{"formula": "rock-salt SSr", "measured": "band gap = 4.1 eV", "xc": "HSE06", "theoretical max. energy gap near EF [eV]": 3.477, "theoretical energy of the lowest unoccupied state relative to the highest occupied state [eV]": 3.477}
{"formula": "NaSSeY", "sg": "Cm, No. 8", "xc": "SevenNet-0 (machine-learned potential)", "volume [Å³ per atom]": 24.6}
{"formula": "FeTi", "case": "(110) thin film, about 8 Å thick, with Os for the outermost Fe", "xc": "LDA", "work function [eV]": 5.10}
{"formula": "CHfN2Ti2(010) surface", "sg": "Imm2, No. 44", "case": "6.5 Å film", "xc": "PBE", "near-Fermi-level density of states (DOS, window half-width ≈ 0.2 eV) [states/eV per atom]": 0.353}
{"formula": "N3Sc2Y", "sg": "P-3m1, No. 164", "case": "neutral point defect N_i, 24-atom cell", "xc": "PBEsol", "near-Fermi-level density of states (DOS, window half-width ≈ 0.4 eV) [states/eV per atom]": 0.139}
{"formula": "Fe2Co2PtNi", "sg": "P4/mmm", "xc": "PBEsol", "near-Fermi-level density of states (DOS, window half-width ≈ 0.2 eV) [states/eV per atom]": 0.908, "electron spin polarization in an energy window around EF [%]": -66.07, "largest atomic spin magnetic moment [μB]": 2.764}
{"formula": "Bi2InS6Sb", "sg": "Cm, No. 8", "case": "freestanding sheet, 1 layer", "xc": "HSE06@PBE", "theoretical Eg [eV]": 2.03}
{"formula": "β-AlLi", "case": "point defect Cu_Li, 1 in 16", "xc": "LDA", "near-Fermi-level density of states (DOS, window half-width ≈ 0.4 eV) [states/eV per atom]": 0.179}